Simulation summary

Crystal  Space group  Functional  Average volume per atom [Å³ per atom]  experiment
TaMo  No. 47  MACE-MPA-0 (machine-learned potential)  17  -
WPd5Cu4  No. 123  PET-MAD-S 1.6 (machine-learned potential)  14  -
Al3PAs2  No. 44  TPSS  22  -
NaMoO3F  No. 11  PBEsol  14  -
La2CoSiGe  No. 8  r2SCAN  23  -
CuFeCoGe2  Pmma  PET-OMat-S (machine-learned potential)  13  -
CuInTeS  P1  HSE06  26  -
TiW5PtAl  Pmm2  r2SCAN-L  16  -
In7GaSe8  No. 160  PET-MAD-S 1.6+D3(BJ) (machine-learned potential)  29  -
Mg5MnPt6  No. 71  PET-OMat-S (machine-learned potential)  16  -
ScAl2  No. 191  PET-OMat-S (machine-learned potential)  18  -
Sc8Bi3SbS4  No. 42  vdW-DF3-opt2  22  -
WSO2  No. 123  vdW-DF-C09  17  -
K2NiF4-type K2CoF4  I4/mmm  PBEsol  15  -
Na4MgSiGeSe6  No. 1  PBEsol  24  -
K3NaAg2SbBi  No. 6  SevenNet-l3i5 (machine-learned potential)  34  -
Ir7NiSnGe3  No. 8  r2SCAN  15  -
MgCdZn2SeS3  No. 8  MACE-MPA-0 (machine-learned potential)  23  -
Cu2CaSiTe4  Fmm2  PBEsol  29  -
Ba6MgPbO2  Fm-3m  HSE06  34  -
Zn5In2Te8  No. 119  PET-OMAD-S+D3(BJ) (machine-learned potential)  29  -
MgScNiCu  No. 216  r2SCAN+rVV10  15  -
Ba2Zn4Si3GeO14  No. 6  PBEsol  14  -
rock-salt YSb  Fm-3m  r2SCAN-L  30  volume = 29.28 Å³/atom (diffraction)
TiMoAl2  Imm2  PBEsol  15  -
Zr3Ta3Si2Ge  No. 189  HSE06  18  -
Hg2ZnSTe2  No. 156  Stillinger-Weber (force field)  29  -
Co2NiPt3Cu8  No. 5  MACE-MPA-0 (machine-learned potential)  13  -
CuInS2  No. 160  r2SCAN  21  CuInS2 (I-42d): volume = 21.04 Å³/atom (diffraction)
Ag2In2STe3  C2  PBEsol  30  -
K2PtAs2  No. 63  PET-OMAD-S (machine-learned potential)  27  -
BeCdZnTe3  No. 156  r2SCAN  29  -